Formula, Symmetry, Case, Theory, Remark, Result, experiment
TeSe2, C2, "uniaxial ε_[010] = +1.6%, ε⊥ = 0", optPBE-vdW, doubtful: it relaxed to a cell whose proportions differ from the given one's by over 8%, calculated band gap 0.5 eV, -
In4AuCuSc6, I4/mmm, -, PET-OMat-S (machine-learned potential), -, shear sound speed (polycrystalline) 2.446 km/s; Debye temperature from elastic wave velocities 292.3 K, -
AlNiSc, P6_3/mmc, -, PET-OMat-S (machine-learned potential), without LO-TO splitting, ω_max(Γ) 341 cm⁻¹, -
Mn5Ge, P-3m1, -, PBEsol, -, D(E) averaged from about 0.2 eV below to about 0.2 eV above EF 1.287 states/eV per atom; degree of spin polarisation around EF 90.69 %; GH 53.78 GPa; Hill Young's modulus EH 147.2 GPa; C11 318.5 GPa; C12 150.1 GPa, -
KAgN2S6, R3m, -, PET-OMat-S (machine-learned potential), -, formation energy per atom 0.3 eV per atom, -
IrCrTa2, P4/mmm, at 16 GPa, r2SCAN, -, relative volume variation -5.431 %, -
TaLa3O7, C222_1, -, r2SCAN, without LO-TO splitting, ω_max(Γ) 815 cm⁻¹, -
SnIn2MgO6, R3, -, r2SCAN, -, a 5.382 Å; cell parameter along the c axis 14.30 Å; ρ_calc 6.509 g/cc; avg. NN distance rNN 2.066 Å; shortest center-to-vertex distance in the O coordination polyhedron 2.043 Å; maximum first-shell bond length around oxygen 2.272 Å, -
chalcopyrite AISe, I-42d, -3% uniaxial strain parallel to [110], PET-OMAD-S (machine-learned potential), -, cell volume per atom 27 Å^3/atom, unstrained AgInSe2 (I-42d): volume = 27.00 Å³/atom (diffraction)
Pb5CdSe6, C2/m, -, LDA, doubtful, CBM effective mass 0.17 mₑ, -
NbMg4O5, I4/m, -, r2SCAN, -, a 6.857 Å; cell parameter along the c axis 4.197 Å; ρ_calc 4.546 g/cc; avg. NN distance rNN 2.077 Å; average distance d_avg from O to the 6 nearest atoms 2.148 Å, -
AZTS, I-42m, ε_biax = +0.5% in the (001) plane, HSE06, -, calculated min. direct gap 1.382 eV; energy relative to the unstrained structure 0.226 meV atom⁻¹; average in-plane stress (σxx + σyy)/2 (tensile > 0) 0.310 GPa, -
AlNiPt2, P4/mmm, -, vdW-DF-C09, -, magnetic moment per atom 0.1 Bohr magnetons per atom, -
Al3GaAs4, P-43m, -, WC, -, cell volume per atom 23 Å^3/atom, -
GaAl2N3, I-4m2, -1.5% uniaxial strain along [001], rMGGAC, -, calculated band gap 4.1 eV, "GaAl2N3 (alloy, P63mc): band gap = 4.87 eV (film, optical transmittance and reflectance)"
MoZrTaP3, R3, with the lattice vectors of TaNbMoP3, LDA, -, calculated band gap 0.0 eV, -
rhodium bromide, C2/m, at 1 GPa, r²SCAN+D3(BJ), -, cell volume per atom 25 Å^3/atom, -
Y3As2Bi, P-3m1, -, HSE06, -, lowest optical phonon frequency at Γ (imaginary shown as negative) 82.96 cm⁻¹, -
Sn7C, Pm, sheared by +1.8% between the [001] and [010] axes, PBEsol, without LO-TO splitting, ω_max(Γ) 523 cm⁻¹, -
Hg2CdBeTe4, I-4, -, PBEsol, -, formation energy per atom -0.2 eV per atom, -
BiPb2Be2Sb3, C2, -, r2SCAN, -, cell volume per atom 30 Å^3/atom, -
Ca2SrP2, P-3m1, -, AM05, -, C13 29.80 GPa; C33 49.77 GPa; C44 35.53 GPa; Hill-averaged Poisson ratio 0.266; longitudinal wave velocity of the polycrystalline aggregate 5.199 km/s; shear sound speed (polycrystalline) 2.937 km/s, -
IrSF, P3m1, at 4 GPa, evGW0@r²SCAN, -, calculated band gap 2.4 eV, -
HfAgCsF6, P312, -, HSE06, -, lowest optical phonon frequency at Γ (imaginary shown as negative) 33.75 cm⁻¹, -
SnCuZr, P6_3mc, ε_biax = +1.5% in the (0001) plane, r2SCAN, -, lowest optical phonon frequency at Γ (imaginary shown as negative) 93.63 cm⁻¹, -
ScBi3Se4Te2, Cm, -, mTASK, -, mh* (harmonic average over directions) 0.674 mₑ, -
HfAgCu, P4/nmm, -, PBEsol, -, lowest optical phonon frequency at Γ (imaginary shown as negative) 75.32 cm⁻¹, -
Ga3In2NAs4, R3m, -, PBEsol, -, formation energy per atom -0.2 eV per atom, -
Sn3InLu2O6, C2/m, -, PBEsol, -, ρ_calc 7.818 g/cc; avg. NN distance rNN 2.227 Å; a 5.757 Å; length of lattice vector b 9.966 Å; cell parameter along the c axis 7.055 Å; β (conventional cell) 105.8 °, -
PtTa5, Cmmm, -, WC, -, cell volume per atom 17 Å^3/atom, -
Cd3Pd2Mg, P6/mmm, -, HSE06, -, calculated band gap 0.0 eV, -
tantalum digermanide, Fddd, -, PET-OMat-S (machine-learned potential), without LO-TO splitting, ω_max(Γ) 258 cm⁻¹, -